Crystal; Symmetry; System; experimental value; Method; Remark; Result
ZrHf2Ru3; No. 123; on the lattice of ZrTi2Ru3; -; GGA-PBEsol; -; ρλ along the c-axis 16.19 10⁻¹⁶ Ω m²
In5AlAs3Bi3; P3m1; -; -; GGA-PBEsol; -; formation energy -0.03 eV/atom
Cd4SSeTe2; P3m1; -; -; MVS; -; theoretical E_g (direct) 1.379 eV
Ta4Pd5Au; Cmmm; -; -; DFT-LDA; -; density of states N(E) averaged over approximately E_F ± 0.2 eV 0.616 states/eV per atom
K2TeS3; No. 9; -; -; r²SCAN; -; "lowest ω_opt(Γ) (< 0 if imaginary) 47.52 cm⁻¹; mean high-frequency relative permittivity 3.655; directionally averaged long-wavelength refractive index 1.912"
GaB2N2P; I-4m2; -; -; PET-OMat-S (machine-learned potential); without LO-TO splitting; highest optical phonon frequency at Γ 881 cm⁻¹
Hf2SiN; No. 194; -; -; MS2; -; density of states N(E) averaged over approximately E_F ± 0.2 eV 0.323 states/eV per atom
Ir2Cu3Al3; No. 189; -; -; r²SCAN; -; bulk resistivity at room temperature 13.3 μΩ-cm
MgHgS2; No. 166; -; -; N12; -; ε(0) 8.6
W2IrRu; No. 139; on the lattice of W2IrCo; -; HSE; without LO-TO splitting; highest optical phonon frequency at Γ 245 cm⁻¹
Li6OTe2; P-3m1; -; -; GGA-PBEsol; doubtful: two programs disagree under PBEsol; lowest ω_opt(Γ) (< 0 if imaginary) 91.52 cm⁻¹
Ag2ZrP2; P-3m1; -; -; DFT-LDA; -; volume 17.4 Å³/atom
Cd2HgZnS4; R3m; +1% uniaxial strain along [1-100]; -; PET-OMat-S (machine-learned potential); -; "E_strained − E_unstrained 0.399 meV/atom; σ_uniaxial (tensile > 0) 0.517 GPa"
PbTe; No. 194; +2.4% biaxial strain in the (11-20) plane, other dimensions held; -; rev-vdW-DF2; -; "E_strained − E_unstrained 11.65 meV/atom; mean in-plane stress σ_∥ (positive = tensile) 2.020 GPa"
epsilon-TiO; -; -; TiO (Fm-3m): volume 9.89 Å³/atom (diffraction); GGA-PBEsol; -; volume 10.1 Å³/atom
4H-SiC; P63mc; -3.6% biaxial strain in the (0001) plane; unstrained SiC (R3m): volume 10.35 Å³/atom (diffraction); EDIP (force field); -; volume 9.8 Å³/atom
InAl4N5; No. 44; -2% biaxial strain in the (001) plane; -; GGA-PBEsol; -; "E_strained − E_unstrained 7.442 meV/atom; mean in-plane stress σ_∥ (positive = tensile) -5.320 GPa"
Ti2IrSi5; C222; -; -; rSCAN; -; formation energy -0.47 eV/atom
Rb2HfCl6; No. 164; -; -; r²SCAN-L; -; volume 27.8 Å³/atom
AgCoP; F-43m; -; -; WC; -; "density of states N(E) averaged over approximately E_F ± 0.2 eV 0.826 states/eV per atom; mean Fermi speed 4.043 10⁵ m/s; near-E_F spin polarization -18.97 %; largest atomic spin magnetic moment 0.942 μ_B"
Ga3NAs2; No. 44; -; -; r²SCAN; -; density of states N(E) averaged over approximately E_F ± 0.2 eV 0.020 states/eV per atom
LaTi2Ir3; No. 123; -; -; SevenNet-l3i5 (machine-learned potential); -; K_0 165 GPa
CaGeP2; No. 122; -; -; r²SCAN; -; formation energy -0.63 eV/atom
RbLiH2Cl4; No. 97; -; -; GGA-PBEsol; without LO-TO splitting; highest optical phonon frequency at Γ 999 cm⁻¹
rutile-type SiO2; -; -3% uniaxial strain along [100], other dimensions held; -; mBEEF; -; "E_strained − E_unstrained 10.89 meV/atom; σ_uniaxial (tensile > 0) -14.38 GPa"
NbAl; No. 11; -; -; GGA-PBEsol; -; volume 16.4 Å³/atom
NiAu4In; No. 123; on the lattice of NiAu4Ag; -; SevenNet-l3i5 (machine-learned potential); without LO-TO splitting; highest optical phonon frequency at Γ 163 cm⁻¹
CdZn3Se2Te2; No. 8; +3.6% biaxial strain in the (001) plane; -; revPBE0; -; theoretical E_g (direct) 2.002 eV
Cd2Mn5Te7; No. 160; -; -; MACE-MPA-0 (machine-learned potential); not the ground state; formation energy -0.24 eV/atom
Na2Rh; Fm-3m; at 4 GPa; -; HSE; -; theoretical bandgap energy 0.00 eV
Re4S4Te3Se; No. 160; +0.5% biaxial strain in the (0001) plane; -; rev-vdW-DF2; -; theoretical bandgap energy 0.00 eV
RbNa2H3; Immm; -; -; TASK; -; theoretical bandgap energy 5.54 eV